With PET-OMat-S (machine-learned potential), we obtain for FeB-type titanium monosilicide in Pnma (+1% uniaxial strain along [010]) (remark: without LO-TO splitting) a top zone-centre optical mode of 434 1/cm.

Experimentally, unstrained HfSiO4 (I41/amd) has a highest zone-centre phonon of 1022 cm⁻¹ (powder, Raman spectroscopy). Calculations on hafnium(IV) silicate (HfSiO4) in Cmmm (on the lattice of TiSiO4) with GGA-PBEsol (remark: without LO-TO splitting) yield a top zone-centre optical mode of 982 1/cm.